Cd4Hg2SSe5 [P3m1] (-0.5% uniaxial strain along [0001]) was studied in PET-OMat-S (machine-learned potential), where its strain-induced change in total energy equals 0.129 meV per atom and its longitudinal stress in uniaxial tension (+) or compression (−) equals -0.285 GPa.
zinc-blende AlP [F-43m] was studied in DFT-r2SCAN, where its hole conductivity effective mass (directional harmonic mean) equals 0.364 m₀.
Within DFT-PBEsol, tetragonal AgMg2Sn2 [I41/amd] (lattice fixed to that of Li2AgSn2) is found to have an electronic DOS in a window of about ±0.2 eV centered on the Fermi energy of 0.385 states/eV per atom.
rhombohedral Al10CuTa [R-3] (uniaxial strain ∥ [0001]: -2%) was studied in DFT-PBEsol, where its electronic DOS in a window of about ±0.4 eV centered on the Fermi energy equals 0.404 states/eV per atom, its strain-induced change in total energy equals 3.245 meV per atom and its longitudinal stress in uniaxial tension (+) or compression (−) equals -3.451 GPa.
Within MACE-MPA-0 (machine-learned potential), GdY2N3 [P-3m1] is found to have an E_form of -1.71 eV/atom.
Within DFT-PBEsol, orthorhombic NbO4V [Cmmm] is found to have an electronic DOS in a window of about ±0.2 eV centered on the Fermi energy of 0.564 states/eV per atom, a spin polarization P close to the Fermi level of 82.72 % and a maximum atom-resolved spin moment of 1.485 μ_B.
orthorhombic Co3Cu3W2 [Amm2] was studied in PET-OMat-S (machine-learned potential), where its E_form equals 0.22 eV/atom.
Within DFT-PBE, Sr3Ru2O7 [I4/mmm] (-1.5% biaxial strain in the (100) plane) is found to have a magnetization M of 0.32 μB per atom.
monoclinic Cr2Hf5N8W [Cm] was studied in DFT-PBEsol (remark: not the ground state), where its magnetization M equals 0.12 μB per atom.
Within r2SCAN+D3(BJ), trigonal Al3As6Ga2In [P31m] is found to have a compression modulus of 74 GPa.
rhombohedral AlGa2O6Sc [R3] was studied in GW (G0W0 from PBE), where its theoretical band gap Eg equals 5.66 eV.
wurtzite InSb [P63mc] was studied in SevenNet-0 (machine-learned potential), where its V/N equals 36.6 A^3/atom. Experimentally, InSb (F-43m) has a volume of 34.12 Å³/atom (diffraction).
Within revTPSS, A-La2O3 is found to have a V/N of 16.3 A^3/atom. As measured, La2O3 (Ia-3) has a volume of 18.62 Å³/atom (diffraction).
tetragonal FeNiO6Sr2 [P4/mmm] (shear strain of +3.38% between the [001] and [100] directions) was studied in AM05 (remark: doubtful), where its spin polarization P close to the Fermi level equals -57.79 %.
cubic PtSiZr [F-43m] was studied in PET-MAD-S 1.6+D3(BJ) (machine-learned potential), where its lowest zone-center optical phonon frequency (negative if imaginary) equals 222.4 cm⁻¹.
W7Mo [C2/m] (-0.8% uniaxial strain along [010]) was studied in EAM (force field), where its strain-induced change in total energy equals 1.267 meV per atom and its longitudinal stress in uniaxial tension (+) or compression (−) equals -3.185 GPa.
monoclinic O17Rb3Ti7V [Cm] was studied in PBE+U, where its magnetization M equals 0.07 μB per atom.
SnPtS2Se2 [P-3m1] was studied in rev-vdW-DF2, where its V/N equals 22.4 A^3/atom.
Within DFT-PBE, rhombohedral In2O6PbZr [R32] is found to have a V/N of 14.1 A^3/atom.
Within DFT-PBEsol, a two-dimensional crystal of LaTe3 (lattice fixed to that of ThTe3) is found to have an electronic DOS in a window of about ±0.2 eV centered on the Fermi energy of 1.154 states/eV per atom.
Within PET-MAD-S 1.6+D3(BJ) (machine-learned potential), monoclinic CdO2Sn [P21/m] (at 8 GPa) is found to have a V/N of 14.9 A^3/atom.
cubic Ba2O6TiZr [Fm-3m] was studied in DFT-PBEsol, where its theoretical direct band gap equals 2.269 eV.
orthorhombic Li2ScTa [Pmm2] was studied in SevenNet-l3i5 (machine-learned potential) (remark: without LO-TO splitting), where its highest-frequency Γ mode without LO–TO splitting equals 395 cm⁻¹.
orthorhombic KLaO6Zr2 [Pmma] was studied in SevenNet-l3i5 (machine-learned potential), where its E_form equals -3.16 eV/atom.
monoclinic AlAs3In4N2 [C2] was studied in PET-MAD-S 1.6 (machine-learned potential), where its Debye temperature from elastic wave velocities equals 316.9 K.
GdAg3B [Pm-3m] was studied in DFT-PBEsol, where its magnetization M equals 1.43 μB per atom.
cubic BaO6SrTi2 [Fm-3m] was studied in DFT (LDA) (remark: doubtful: the cells may differ in a second way, such as a distortion that only some of them made, so their differences needn't come from the stated change), where its theoretical band gap Eg equals 1.77 eV. Measurements on Ba0.5Sr0.5TiO3 (alloy, Pm-3m) find an optical gap of 3.96 eV (film).
Within LAK, hexagonal Ag3Sb [P-6m2] is found to have an electronic DOS in a window of about ±0.2 eV centered on the Fermi energy of 0.310 states/eV per atom.
Within DFT-PBEsol, petříčekite (CuSe2) is found to have an electronic DOS in a window of about ±0.2 eV centered on the Fermi energy of 0.483 states/eV per atom.
Within SevenNet-l3i5 (machine-learned potential), alpha-GeTe [R3m] (at 4 GPa) is found to have a V/N of 25.4 A^3/atom. Measurements on GeTe (Fm-3m) at ambient pressure find a volume of 27.27 Å³/atom (diffraction).
Within PBE+D3(BJ), rhombohedral Bi2SeTe2 [R-3m] is found to have a lowest zone-center optical phonon frequency (negative if imaginary) of 41.41 cm⁻¹.
A sheet of InTe was studied in DFT-PBEsol, where its lowest zone-center optical phonon frequency (negative if imaginary) equals 30.58 cm⁻¹.